C (carbon), substitutional nitrogen in a sheet, doped with 3.12% nitrogen by SCC-DFTB+LJ (tight binding) -> calculated HOMO-LUMO gap 0.000 eV
AlInAsSb (#160), neutral antimony vacancy defect, biaxially strained by -1.2% in the (0001) plane (ordered-cell indices), supercell of 28 atoms by PBE (remark: doubtful: the moment doesn't fit the electron count, so bands are partly filled on this k-mesh) -> M_tot per cell 0.554 μB, max. atomic spin moment ms 0.054 μB
LaPd2As2 (I4/mmm), (100) surface, 6.5 Å film by WC (remark: doubtful: it includes the strain energy of another functional's geometry) -> surface energy 1.27 J/m^2
ZrHf3S7Se (#1), yttrium substitutional on hafnium (site 2 of 3), 1 in every 6 substituted by PBEsol (remark: doubtful: it includes the strain energy of another functional's geometry) -> energy of substitution 0.35 eV
K2PbO3 (potassium plumbate) (#63) by PBE+D3 (remark: doubtful: it includes the strain energy of another functional's geometry) -> E_form -1.29 eV per atom
AgSe3 (Im-3m) by r2SCAN (remark: doubtful) -> electronic DOS in a window of about ±0.4 eV centered on the Fermi energy 0.502 states/eV per atom
Nb2PbSrO6 (#225), thallium substitutional on lead, 1 in every 4 substituted by r2SCAN -> lattice constant a 8.092 angstrom, ΔV/V (per-atom volumes) -0.140 %
monoclinic yttria (#12) by PBEsol -> volume per atom 13.5 Å^3/atom [experimental value: Y2O3 (Ia-3): volume = 14.87 Å³/atom (diffraction)]
Sn4Ni3Co3Te3S (#8) by PBEsol -> electronic DOS in a window of about ±0.4 eV centered on the Fermi energy 0.679 states/eV per atom
TaNbN2 (P-6m2), Hf substituting for Ta, 1 in 9 by r2SCAN+SOC -> electronic DOS in a window of about ±0.4 eV centered on the Fermi energy 0.208 states/eV per atom
GeSi2N4 (#122), neutral nitrogen vacancy defect, 28 atoms per supercell, pure elements as reference by LDA (remark: doubtful: it includes the strain energy of another functional's geometry) -> formation energy 4.97 eV
ordered Cs0.25Rb0.75H (#221), neutral hydrogen vacancy defect (next to 2 Cs and 4 Rb), 32 atoms per supercell by r2SCAN -> M_tot per cell 1 μB, max. atomic spin moment ms 0.023 μB
ZrMg4N4 (#215), sodium substitutional on magnesium (site 2 of 2), 1 in every 16 substituted by MACE-MPA-0 (machine-learned potential) -> energy of substitution 1.64 eV
Ti2GeO6 (C222) by rigid-ion Morse (force field) -> B0 98 GPa
B1 potassium chloride, (001) face, 12.5 Å thick layer by HSE06 -> valence band maximum below the vacuum level 7.22 eV [experimental value: KCl (Fm-3m): ionisation energy = 8.6 eV (slow-electron absorption)]
2H-gallium(III) phosphide, (10-10) face, 6.7 Å thick layer by PBE -> valence band maximum below the vacuum level 5.33 eV [experimental value: GaP (F-43m): ionisation energy = 6.01 eV]
MoTe2 (molybdenum ditelluride), antimony substitutional on tellurium in a sheet, doped with 4.17% antimony by PW91 -> calculated HOMO-LUMO gap 0.000 eV
NiPt (C2/m) by PET-OMat-S (machine-learned potential) -> volume per atom 13.3 Å^3/atom
α-chromium metal, (001) face, 4.2 Å thick layer by vdW-DF2 (remark: doubtful: it includes the strain energy of another functional's geometry) -> surface energy 2.67 J/m^2 [experimental value: Cr (Im-3m): mean surface energy = 2.3 J/m² (solid-vapor, at the melting point)]
frohbergite (iron ditelluride), (001) face, 7.7 Å thick layer by optB88-vdW -> magnetization M 0.33 μB per atom
NbTaLi2O6 (#146), lead substitutional on lithium (site 1 of 2), 1 in every 8 substituted by PBE -> lattice constant a 5.340 angstrom, unit-cell edge length c 13.91 angstrom, average distance from the dopant site to its 6 nearest neighbors 2.528 angstrom, ΔV/V (per-atom volumes) 5.557 %
MoZrN2 (#187), (11-20) face, 7.5 Å thick layer by PBE -> E_vac − EF 3.74 eV
PdAs2 (palladium diarsenide) (#15), (001) face, 10.6 Å thick layer by PBE -> E_vac − EF 4.72 eV
Mg3Zn3S5Se (P3m1) by HSE06@PBE -> calculated widest DOS gap near the Fermi level EF 2.888 eV, calculated HOMO-LUMO gap 2.888 eV
Zr3CN2 (Immm) by PET-OMAD-S (machine-learned potential) -> vt (polycrystal) 4.494 km s⁻¹, elastic Debye temperature θD 646.3 K
NiCoSi (#62), (100) face, 7.4 Å thick layer by PBEsol -> electronic DOS in a window of about ±0.2 eV centered on the Fermi energy 0.949 states/eV per atom
Pb (metallic lead), thin film exposing the (0001) face, about 12 Å thick, with cadmium in place of the outermost lead by MS2 -> electronic DOS in a window of about ±0.2 eV centered on the Fermi energy 0.484 states/eV per atom
LiSbO3 (lithium antimonate) (#148), (11-20) face, 5.2 Å thick layer by r2SCAN -> electron affinity χ 4.70 eV
Zn2GeSiN4 (Pc) by PET-OMAD-S (machine-learned potential) -> E_form -0.63 eV per atom
NiCuAl (I4mm), (110) surface, 8.2 Å film by r2SCAN -> electronic DOS in a window of about ±0.2 eV centered on the Fermi energy 0.454 states/eV per atom
3C-silicon carbide by LDA -> lattice constant a 4.335 angstrom, density 3.269 g/cm^3, mean NN distance 1.877 angstrom, d_min (non-H atoms only) 1.877 angstrom [experimental value: a = 4.348 Å (β (sphalerite), 298 K), density = 3.21 g/cm³ (3C)]
Ge5Si2 (C2/m), Sb substituting for Ge (site 1 of 5), 5% Sb by PBEsol -> calculated widest DOS gap near the Fermi level EF 0.260 eV, calculated HOMO-LUMO gap 0.000 eV